DFT results

Formula & Symmetry & Theory & Result & experiment \\
\hline
barium cerate & R-3 & HSE06 hybrid DFT & HSE06 maximum zone-center phonon frequency without the non-analytical term correction 581 cm^-1; integrated molar absorption coefficient of the strongest IR line at the HSE06 level 2381 km/mol per formula unit; volume-normalised total infrared band strength at the HSE06 level 53.32 km/mol per Å³; strongest IR line intensity normalized to the sum of all IR intensities, calculated with HSE06 49 %; wavenumber of the most intense infrared band calculated with HSE06 224 cm^-1 & - \\
K5Ni2O4F & P4/nmm & HSE06 hybrid DFT & HSE06 maximum zone-center phonon frequency without the non-analytical term correction 913 cm^-1 & - \\
Li2LaGaSe4 & I-42m & HSE06 hybrid DFT & HSE06 maximum zone-center phonon frequency without the non-analytical term correction 361 cm^-1; integrated molar absorption coefficient of the strongest IR line at the HSE06 level 657 km/mol per formula unit; volume-normalised total infrared band strength at the HSE06 level 13.75 km/mol per Å³; strongest IR line intensity normalized to the sum of all IR intensities, calculated with HSE06 26 %; wavenumber of the most intense infrared band calculated with HSE06 361 cm^-1 & - \\
NaPtAlO4 & Imma & HSE06 hybrid DFT & HSE06 maximum zone-center phonon frequency without the non-analytical term correction 681 cm^-1; integrated molar absorption coefficient of the strongest IR line at the HSE06 level 948 km/mol per formula unit; volume-normalised total infrared band strength at the HSE06 level 50.79 km/mol per Å³; strongest IR line intensity normalized to the sum of all IR intensities, calculated with HSE06 24 %; wavenumber of the most intense infrared band calculated with HSE06 503 cm^-1 & - \\
GeOF2 & C2/c & HSE06 hybrid DFT & HSE06 maximum zone-center phonon frequency without the non-analytical term correction 972 cm^-1; integrated molar absorption coefficient of the strongest IR line at the HSE06 level 514 km/mol per formula unit; volume-normalised total infrared band strength at the HSE06 level 43.64 km/mol per Å³; strongest IR line intensity normalized to the sum of all IR intensities, calculated with HSE06 27 % & - \\
Tl3BSe3 & P6_3/m & HSE06 hybrid DFT & HSE06 maximum zone-center phonon frequency without the non-analytical term correction 728 cm^-1; integrated molar absorption coefficient of the strongest IR line at the HSE06 level 486 km/mol per formula unit; volume-normalised total infrared band strength at the HSE06 level 2.71 km/mol per Å³; strongest IR line intensity normalized to the sum of all IR intensities, calculated with HSE06 55 %; wavenumber of the most intense infrared band calculated with HSE06 727 cm^-1 & - \\
rock-salt scandium nitride & Fm-3m & HSE06 hybrid DFT & HSE06 maximum zone-center phonon frequency without the non-analytical term correction 308 cm^-1; integrated molar absorption coefficient of the strongest IR line at the HSE06 level 4326 km/mol per formula unit; volume-normalised total infrared band strength at the HSE06 level 191.31 km/mol per Å³; strongest IR line intensity normalized to the sum of all IR intensities, calculated with HSE06 100 %; wavenumber of the most intense infrared band calculated with HSE06 308 cm^-1 & ScN (Fm-3m): highest zone-centre phonon 340.7 cm⁻¹ (film, spectroscopic ellipsometry) \\
rock-salt chromium nitride & Fm-3m & HSE06 hybrid DFT & HSE06 maximum zone-center phonon frequency without the non-analytical term correction 416 cm^-1; integrated molar absorption coefficient of the strongest IR line at the HSE06 level 4047 km/mol per formula unit; volume-normalised total infrared band strength at the HSE06 level 227.98 km/mol per Å³; strongest IR line intensity normalized to the sum of all IR intensities, calculated with HSE06 100 %; wavenumber of the most intense infrared band calculated with HSE06 416 cm^-1 & CrN (Fm-3m): highest zone-centre phonon 403 cm⁻¹ (film, 300 K, far-infrared ellipsometry) \\
CdZn2O3 & Cmc2_1 & HSE06+D3 & HSE06 maximum zone-center phonon frequency without the non-analytical term correction 558 cm^-1; strongest IR line intensity normalized to the sum of all IR intensities, calculated with HSE06 31 %; integrated molar absorption coefficient of the strongest IR line at the HSE06 level 946 km/mol per formula unit; volume-normalised total infrared band strength at the HSE06 level 39.80 km/mol per Å³; wavenumber of the most intense infrared band calculated with HSE06 393 cm^-1 & - \\
NaCu3Hf2O6 & P6_3/mcm & HSE06 hybrid DFT & HSE06 maximum zone-center phonon frequency without the non-analytical term correction 782 cm^-1; integrated molar absorption coefficient of the strongest IR line at the HSE06 level 2834 km/mol per formula unit; volume-normalised total infrared band strength at the HSE06 level 42.60 km/mol per Å³; strongest IR line intensity normalized to the sum of all IR intensities, calculated with HSE06 40 %; wavenumber of the most intense infrared band calculated with HSE06 327 cm^-1 & - \\
yttrium indium oxide & R-3 & HSE06+D3 & HSE06 maximum zone-center phonon frequency without the non-analytical term correction 625 cm^-1; strongest IR line intensity normalized to the sum of all IR intensities, calculated with HSE06 41 %; integrated molar absorption coefficient of the strongest IR line at the HSE06 level 1611 km/mol per formula unit; volume-normalised total infrared band strength at the HSE06 level 59.94 km/mol per Å³; wavenumber of the most intense infrared band calculated with HSE06 405 cm^-1 & YInO3 (P63cm): highest zone-centre phonon 611 cm⁻¹ (powder, 295 K, Raman) \\
Ca6SnS8 & Fm-3m & HSE06 hybrid DFT & HSE06 maximum zone-center phonon frequency without the non-analytical term correction 286 cm^-1; integrated molar absorption coefficient of the strongest IR line at the HSE06 level 2857 km/mol per formula unit; volume-normalised total infrared band strength at the HSE06 level 17.43 km/mol per Å³; strongest IR line intensity normalized to the sum of all IR intensities, calculated with HSE06 45 % & - \\
SbCl2F & Pnma & HSE06+D3 & HSE06 maximum zone-center phonon frequency without the non-analytical term correction 580 cm^-1; strongest IR line intensity normalized to the sum of all IR intensities, calculated with HSE06 20 %; integrated molar absorption coefficient of the strongest IR line at the HSE06 level 202 km/mol per formula unit; volume-normalised total infrared band strength at the HSE06 level 10.55 km/mol per Å³ & - \\
pyrite-type manganese diselenide & Pa-3 & HSE06 hybrid DFT & HSE06 maximum zone-center phonon frequency without the non-analytical term correction 280 cm^-1; integrated molar absorption coefficient of the strongest IR line at the HSE06 level 249 km/mol per formula unit; volume-normalised total infrared band strength at the HSE06 level 7.46 km/mol per Å³; strongest IR line intensity normalized to the sum of all IR intensities, calculated with HSE06 50 %; wavenumber of the most intense infrared band calculated with HSE06 172 cm^-1 & - \\
Zn2In2RhVO9 & Cm & HSE06 hybrid DFT & HSE06 maximum zone-center phonon frequency without the non-analytical term correction 887 cm^-1; absolute Raman efficiency of the dominant line above 50 cm⁻¹ at the HSE06 level 171.9 10⁻⁹ per cm and steradian; total Raman scattering efficiency above 50 cm⁻¹ (HSE06, LO modes excluded) 886.6 10⁻⁹ per cm and steradian; fraction of the total integrated Raman intensity in the strongest peak (HSE06) 19 %; ω of the strongest Raman mode in HSE06 887 cm^-1 & - \\
vanadium monosulfide & P6_3/mmc & HSE06 hybrid DFT & HSE06 maximum zone-center phonon frequency without the non-analytical term correction 350 cm^-1; integrated molar absorption coefficient of the strongest IR line at the HSE06 level 174 km/mol per formula unit; volume-normalised total infrared band strength at the HSE06 level 10.61 km/mol per Å³; strongest IR line intensity normalized to the sum of all IR intensities, calculated with HSE06 51 % & - \\